PW91 run on MgSiO3 ilmenite, +3% biaxial strain in the (0001) plane finished: average volume per atom = 9.6 Å^3/atom; vs measured: unstrained MgSiO3 (R-3): volume 8.75 Å³/atom (diffraction)
MACE-MPA-0 (machine-learned potential) run on rutile (TiO2), +1.5% biaxial strain in the (001) plane finished: average volume per atom = 10.9 Å^3/atom; vs measured: unstrained TiO2 (P42/mnm): volume 10.41 Å³/atom (diffraction)
HSE06@PBE run on Sn4S7Se (space group R3m), -2.4% biaxial strain in the (10-10) plane finished: calculated minimum vertical band gap = 1.437 eV
DFT-PBEsol run on InAlSb2 (space group P-4m2) finished: average volume per atom = 31.8 Å^3/atom
DFT-PBE run on Li9Ge4 (space group P6_3/mmc), +3.38% shear strain between [1-100] and [11-20] finished: average distance from each atom to its closest neighbor = 2.601 Å, shortest center-to-vertex distance in the Ge coordination polyhedron = 2.418 Å, distance from Ge to its farthest first-shell neighbor = 3.222 Å
DFT-PBEsol run on scheelite-type ThGeO4, -0.75% biaxial strain in the (001) plane finished: average volume per atom = 12.5 Å^3/atom; vs measured: unstrained ThGeO4 (I41/amd): volume 14.24 Å³/atom (diffraction)
DFT-r2SCAN run on YScGa2N4 (space group Cm) (remark: doubtful) finished: harmonic mean of the directional hole effective masses = 0.601 mₑ
DFT-PBEsol run on Sc2In2AlN5 (space group R3m), +2.4% biaxial strain in the (0001) plane, other dimensions held finished: E_strain = 19.34 meV per atom, mean in-plane stress σ_∥ (positive = tensile) = 11.08 GPa